## HfSeTe (space group No. 8), sheet, 2-layer slab
r2SCAN+D3(BJ) results
cleavage energy: 0.34 J/m²

## GaAl2B3N6 (space group No. 6), neutral B-on-Al antisite (BAl) (site 1 of 2), supercell size: 24 atoms, reference: pure elements
PET-OMAD-S (machine-learned potential) results
formation energy: 0.75 eV

## CaLa2Cu2O6 (space group I4/mmm)
PBEsol results
density of states within about 0.4 eV of the Fermi level: 0.155 states/eV per atom
shear modulus (Hill average): 69.47 GPa
Young's modulus (Hill average): 180.0 GPa
elastic constant C11: 293.6 GPa
elastic constant C12: 92.30 GPa
elastic constant C13: 82.42 GPa

## HgCd2 (space group No. 139)
PBEsol results
calculated band gap: 0.00 eV

## HfTiPdCu (space group No. 99), (1 1 0)-oriented surface, 9.1 Å thick layer
PET-OMat-S (machine-learned potential) results
surface energy: 1.64 J/m²

## CsRh2As2 (space group I4/mmm)
SCAN+rVV10 results
remark: doubtful: it includes the strain energy of another functional's geometry
formation energy: -0.76 eV per atom

## YTi2Co2 (space group I4/mmm), (100) surface, 8.2 Å film
HISS results
calculated band gap: 0.00 eV

## Y2ZnMnO6 (space group C2/m), neutral O interstitial, 40-atom cell
r2SCAN results
net spin moment of the cell: 14 μB
largest spin moment on one atom: 2.612 μB

## Pb2CdSnSe4 (space group No. 10), Cu on the Cd site (CuCd), substitution level 1/4
MACE-MPA-0 (machine-learned potential) results
substitution energy: 0.96 eV

## TaRh2Zn (space group No. 139), (1 0 0)-oriented surface, 4.1 Å thick layer
r2SCAN results
mean distance to the nearest neighbour: 2.598 Å
distance between the film's outermost nuclei: 2.529 Å
shortest distance between two atoms: 2.548 Å

## Na2AgAsS4 (space group No. 31)
M08-HX results
remark: doubtful
extinction coefficient at 589 nm: 0.000

## LaZrPd2Sb2, (11-20) film, ~9 Å thick, indexed on the ordered crystal's axes, outermost La replaced by Gd
HSE12 results
largest spin moment on one atom: 7.242 μB

## CsHS2O7 (space group No. 2)
HSE06 results
calculated band gap: 7.44 eV

## ilmenite NiTiO3 (space group No. 148), Al on the Ti site (AlTi), substitution level 1/8
TM results
remark: not the ground state
net spin moment of the cell: 15 μB
largest spin moment on one atom: 1.569 μB

## LaRh4In6 (space group No. 121), (0 0 1)-oriented surface, 14.9 Å thick layer
PET-MAD-S 1.6 (machine-learned potential) results
surface energy: 1.31 J/m²

## CoPt2Ni3 (space group P-3m1)
HSE12s results
calculated band gap: 0.00 eV

## UAsS (space group No. 139)
MS-PBEl results
density of states within about 0.2 eV of the Fermi level: 1.538 states/eV per atom
spin polarisation near the Fermi level: 81.84 %
largest spin moment on one atom: 2.119 μB
experimental value: UAsS (P4/nmm): ordered moment 1.24 μB (for U, 4 K, neutron powder diffraction)

## Ta5Ru (space group No. 12), (1 0 0)-oriented surface, 19.4 Å thick layer
OFR2 results
density of states within about 0.2 eV of the Fermi level: 0.852 states/eV per atom

## Mn2Fe3Ga3 (space group Pmmm), neutral Fe vacancy (site 1 of 3), 32-atom cell, from the pure elements
PET-OMat-S (machine-learned potential) results
formation energy: 1.40 eV

## Sc6Au5Ag (space group No. 65)
r2SCAN results
volume: 19.5 Å³ per atom

## Cs2MgCl4 (space group No. 139), (1 0 0)-oriented surface, 5.1 Å thick layer
N12-SX results
electron affinity: 1.14 eV

## Au5Sn (space group R32), Rh substituting for Sn, 1 in 4
r2SCAN+SOC results
remark: doubtful
substitution energy: 0.59 eV

## ordered In0.8Ga0.2P0.8Sb0.2 (space group No. 44), (1 0 0)-oriented surface, 8.4 Å thick layer
BEEF-vdW results
electron affinity: 4.23 eV

## MgTi3O6, (11-20) film, ~8 Å thick, indexed on the ordered crystal's axes, outermost O replaced by N
HSE06 results
calculated band gap: 2.06 eV

## TiVN2 (space group No. 123)
r2SCAN results
volume: 9.1 Å³ per atom

## BeHg3Te4 (space group Amm2), I substituting for Te (next to 1 Be and 3 Hg), 1 in 16
HSE06 results
substitution energy: 0.68 eV

## InAl2P3 (space group No. 12)
GFN1-xTB (tight binding) results
volume: 23.8 Å³ per atom

## Ti6Co5 (space group No. 65), neutral interstitial H (H_i), Ti-rich environment, 33 atoms per supercell
r2SCAN results
remark: doubtful: it includes the strain energy of another functional's geometry
formation energy: -2.41 eV

## AuInSn (space group No. 216)
PET-OMat-S (machine-learned potential) results
bulk modulus: 51 GPa

## Ba2NbIrO6 (space group No. 225), K on the Ba site (KBa), substitution level 1/8
HSE06 results
calculated widest gap near the Fermi level: 2.575 eV
calculated gap between filled and empty levels: 0.000 eV
largest spin moment on one atom: 0.159 μB

## Sc2IrPd3Si4 (space group No. 115), neutral Si-on-Pd antisite (SiPd) (5-fold site), supercell size: 40 atoms, reference: pure elements
r2SCAN+SOC results
remark: doubtful: it includes the strain energy of another functional's geometry
formation energy: 1.80 eV

## MgCuIn4 (space group No. 140)
r2SCAN results
density of states within about 0.4 eV of the Fermi level: 0.284 states/eV per atom